* CuCs2F4 (I4/mmm, No. 139), at 2 gigapascals: DFT-PBEsol net spin moment 0.1 Bohr magnetons per atom
* AgAuCrO4 (Pnma): DFT-r2SCAN net spin moment 0.0 Bohr magnetons per atom
* SnMn2S4 (Cmmm, No. 65): DFT-PBEsol net spin moment 0.0 Bohr magnetons per atom
* NiFe (P4/mmm, No. 123), with the lattice vectors of FePd: DFT-PBEsol net spin moment 1.7 Bohr magnetons per atom [experiment: unstrained Fe0.5Ni0.5 (alloy, Fm-3m): saturation moment per atom = 1.65 μB (magnetisation)]
* Co4NiAl5 (P4/m), -2.4% biaxial strain in the (001) plane: TPSS net spin moment 0.1 Bohr magnetons per atom
* Ni9PtRu2 (P4/mmm, No. 123): DFT-r2SCAN net spin moment 1.0 Bohr magnetons per atom
* ZnMnTe2 (P-3m1, No. 164): DFT-PBEsol net spin moment 1.1 Bohr magnetons per atom
* CuMgO2 (P3m1, No. 156): PBE+U net spin moment 0.2 Bohr magnetons per atom
* CoCa2Ge3 (P6/mmm, No. 191): DFT-PBE net spin moment 0.2 Bohr magnetons per atom
* CoRh (C2/m): DFT-PBEsol net spin moment 1.0 Bohr magnetons per atom
* Mn2Sb2Fe2O9 (P2_1/c, No. 14): PBE+U net spin moment 0.0 Bohr magnetons per atom
* Cr4Mn3O6F6 (I-43m, No. 217): DFT-r2SCAN net spin moment 1.4 Bohr magnetons per atom
* Al2CoIr (P4/mmm, No. 123), +3.6% [001] uniaxial strain: DFT-r2SCAN net spin moment 0.1 Bohr magnetons per atom
* TaCrC2 (R-3m): WC net spin moment 0.4 Bohr magnetons per atom
* Cr3V5Li4O16 (Cm, No. 8): PBE+U net spin moment 0.5 Bohr magnetons per atom
* FeO (P4_2/mmc, No. 131), with the lattice vectors of CuO: optB88-vdW net spin moment 1.3 Bohr magnetons per atom
* MnSiCO (Cm, No. 8): revTPSS net spin moment 0.0 Bohr magnetons per atom
* Ta2NiBa3O9 (P-3m1, No. 164): WC net spin moment 0.1 Bohr magnetons per atom
* ZrMnO3 (R-3, No. 148), -0.8% [1-100] uniaxial strain: DFT-PBE net spin moment 0.0 Bohr magnetons per atom
* PbVCSn (P3m1): DFT-r2SCAN net spin moment 0.6 Bohr magnetons per atom
* FeRhPtAl (Pmmm): DFT-PBEsol net spin moment 0.9 Bohr magnetons per atom
* Ni6CoMn (P4/mmm, No. 123): optB86b-vdW net spin moment 1.1 Bohr magnetons per atom
* Ni8CoFe2Mn (Pmm2, No. 25): DFT-r2SCAN net spin moment 1.4 Bohr magnetons per atom
* GaVS2Se2 (P-4m2), -1.5% biaxial strain in the (001) plane: DFT (LDA) net spin moment 0.2 Bohr magnetons per atom
* W4CrN5 (I4/m), at 3 GPa: vdW-DF2 net spin moment 0.3 Bohr magnetons per atom
* CrSSe (P3m1, No. 156): rev-vdW-DF2 net spin moment 0.7 Bohr magnetons per atom
* CoMnY2O6 (P-6m2, No. 187), (11-20)-plane biaxial strain: +1%: DFT-r2SCAN (remark: not the ground state) net spin moment 0.8 Bohr magnetons per atom
* Fe2Th (Fd-3m, No. 227): AM05 net spin moment 1.0 Bohr magnetons per atom
* Co4Rh (R-3m, No. 166): DFT-PBE net spin moment 1.4 Bohr magnetons per atom
* HfTi2SrO6 (R32, No. 155): DFT-HSE06 net spin moment 0.2 Bohr magnetons per atom
* Li2V3SbO8 (R-3m): PBE+U net spin moment 0.0 Bohr magnetons per atom
* CoPd (P3m1), +2% biaxial strain in the (11-20) plane, other dimensions held: DFT-PBE net spin moment 1.1 Bohr magnetons per atom [experiment: unstrained CoPd (Fm-3m): saturation moment per atom = 1.16 μB (extrapolated to 0 K and infinite field, magnetic induction)]